Simulation summary

Calculations on rhombohedral AsClKLa (R3m) with PBE0@PBE yield a calculated minimum direct energy gap of 3.427 eV.

With PET-OMat-S (machine-learned potential), we obtain for PtNiAl (P3m1) a V/N of 13.7 Å³/atom.

Calculations on monoclinic Bi₂O₅Sr₂ (P2₁/c) (on the lattice of Ba2Bi2O5) with DFT (PBEsol) yield a calculated band gap Eg of 1.84 eV.

Calculations on tetragonal CaGe₂Pd₂ (I4/mmm) (-1.5% biaxial strain in the (001) plane) with DFT (PBE) yield a V/N of 19.1 Å³/atom.

With rev-vdW-DF2, we obtain for trigonal Ge₂SbScTe₅ (P3m1) (-0.5% uniaxial strain along [11-20]) a hole effective mass (harmonic mean over directions) of 0.128 m0, a ΔE vs. the undeformed cell of 0.157 meV per atom and an axial stress under uniaxial loading (tensile positive) of -0.314 GPa.

Calculations on monoclinic AlAsIn₃N₃ (Pm) with DFT (PBEsol) yield a density of 5.884 g/cc, a mean NN distance of 2.091 Å, a unit-cell edge length a of 5.596 Å, a b of 3.499 Å, a c lattice constant of 7.042 Å and a cell angle beta (conventional cell) of 91.92 deg.

Calculations on cubic O₃PbZr (Pm3̄m) with MACE-MPA-0+D3(BJ) (machine-learned potential) yield a longitudinal sound velocity vl (polycrystalline) of 5.848 km s⁻¹, a shear sound speed (polycrystalline) of 3.120 km s⁻¹ and a ΘD (elastic) of 424.0 K.

Calculations on SiGe (R3m) (+0.5% biaxial strain in the (0001) plane) with PET-MAD-S 1.6 (machine-learned potential) yield a ΔE vs. the undeformed cell of 0.557 meV per atom and a mean biaxial stress (tension positive) of 0.849 GPa.

Calculations on monoclinic PtS₄Sn (C2/m) (+3% biaxial strain in the (001) plane) with PBE+D3(BJ) (remark: doubtful) yield a ⟨ε∞⟩ of 10.27 and a long-wavelength index of refraction (isotropic average) of 3.205.

Calculations on InGa4P2Sb3 (R3m) with PBE+D3(BJ) yield a calculated band gap Eg of 0.00 eV.

With r²SCAN+D3(BJ), we obtain for monoclinic GeO₈SiSn₂ (P2/m) a calculated minimum direct energy gap of 1.849 eV.

Calculations on monoclinic PtSe₄W (P2/m) with rVV10 yield an electronic density of states near the Fermi level (within about 0.2 eV) of 0.561 states/eV per atom.

Calculations on monoclinic CdO₃Si (C2/m) (-4.5% biaxial strain in the (100) plane) with HSE06@PBE yield a calculated minimum direct energy gap of 3.798 eV. In the lab, unstrained CdO3Si (P21/c) shows a band gap of 5.1 eV (powder, 10 K, synchrotron UV-VUV luminescence excitation edge).

Calculations on hexagonal BN (-2% uniaxial strain along [11-20]) with DFT (LDA) yield an electron effective mass m* of 0.51 m0.

With PBE+D3(BJ), we obtain for monoclinic Mo₄S₃Se₄Te (Cm) (+1% uniaxial strain along [100]) a longest Se–X distance (X = first-shell neighbor) of 2.525 Å and an average transverse strain of -0.085 %.

Calculations on WTi3Si3Ge (Pm) (+1.2% biaxial strain in the (001) plane) with r²SCAN+rVV10 yield an electronic density of states near the Fermi level (within about 0.2 eV) of 0.498 states/eV per atom.

With PET-OMat-S (machine-learned potential), we obtain for hexagonal Fe₆Si₆Ti (P6/mmm) a shear modulus (VRH average) of 89.88 GPa, a Young's modulus E in the Hill approximation of 230.8 GPa, an elastic stiffness c11 of 273.4 GPa, an elastic stiffness c12 of 156.9 GPa, an elastic stiffness c13 of 93.03 GPa and an elastic stiffness c33 of 372.1 GPa.

With DFT (PBEsol), we obtain for cubic Lu₂S₄Zn (Fd3̄m) (on the lattice of Lu2CdS4) a mean NN distance of 2.518 Å and an average Zn-site bond length (4 nearest neighbors) of 2.446 Å.

Calculations on rhombohedral AlGaO₆Sc₂ (R3) with DFT (LDA) yield a calculated minimum direct energy gap of 4.434 eV.

Calculations on cubic O₆Pb₂SnTi (Fm3̄m) with MACE-MPA-0+D3(BJ) (machine-learned potential) yield a formation energy from the elements of -2.06 eV per atom.

Calculations on tetragonal Ba₂O₆TiZr (P4/mmm) with PET-OMat-S (machine-learned potential) yield a V/N of 14.2 Å³/atom.

Calculations on Ga3P2Sb (Imm2) with DFT (PBE) yield a compression modulus of 63 GPa.

Calculations on monoclinic C₂N₂NbTi₅ (C2) (+2% biaxial strain in the (001) plane) with GFN1-xTB (tight binding) yield a ΔE vs. the undeformed cell of 8.969 meV per atom and a mean biaxial stress (tension positive) of 6.607 GPa.

With DFT (PBE), we obtain for orthorhombic Hf₂Si₈TiW (C222) a unit-cell edge length a of 8.432 Å, a b of 8.725 Å, a c lattice constant of 4.892 Å, a density of 7.506 g/cc, a mean NN distance of 2.572 Å and a minimum first-shell distance around Ti of 2.628 Å.

With DFT (PBEsol), we obtain for tetragonal HgPd (P4/mmm) (on the lattice of PdZn) an electronic density of states near the Fermi level (within about 0.2 eV) of 0.295 states/eV per atom, an average band velocity magnitude at EF of 9.185 10⁵ m/s, a free-carrier plasma energy averaged over all directions of 8.024 eV, a free-carrier plasma energy in the ab plane of 7.380 eV, a c-axis Drude plasma frequency of 9.177 eV and a ρ0λ averaged over transport directions of 9.177 10⁻¹⁶ Ω m².

Calculations on wurtz-stannite AgCd₂GaS₄ with DFT (r2SCAN) yield a unit-cell edge length a of 8.176 Å, a b of 6.928 Å, a c lattice constant of 6.634 Å, a density of 4.689 g/cc and a mean NN distance of 2.380 Å. Experiment gives AgCd2GaS4 (Pmn21) a = 8.139, b = 6.939, c = 6.601 Å (293 K, diffraction, on the paper's own axes) and a density of 4.7557 g/cm³ (orthorhombic, X-ray density).

Calculations on trigonal CoCuPt (P3m1) with PET-OMat-S (machine-learned potential) yield a formation energy from the elements of 0.01 eV per atom.

With DFT (PBE), we obtain for monoclinic AlGa₂N₃ (Cc) (-1.5% uniaxial strain along [100]) a calculated band gap Eg of 2.58 eV. As measured, AlGa2N3 (alloy, P63mc) has a band gap of 4.09 eV (film, photoluminescence peak).

Calculations on wurtzite GaN (P63mc) (-1.2% biaxial strain in the (11-20) plane) with WC yield a calculated band gap Eg of 1.73 eV. Experimentally, unstrained GaN (wurtzite, P63mc) has a band gap of 3.39 eV (298 K).

With WC, we obtain for monoclinic ordered Pt₂Ge₀.₅Si₀.₅ (C2/m) an electronic density of states near the Fermi level (within about 0.2 eV) of 0.249 states/eV per atom.

With DFT (LDA), we obtain for trigonal S₂TeZn₃ (P3m1) (+1% biaxial strain in the (0001) plane) a strain along the (0001) plane normal of -0.619 %.

With PET-MAD-S 1.6 (machine-learned potential), we obtain for Hf2VCN2 (Immm) (+2.4% biaxial strain in the (001) plane) a ΔE vs. the undeformed cell of 19.26 meV per atom and a mean biaxial stress (tension positive) of 11.45 GPa.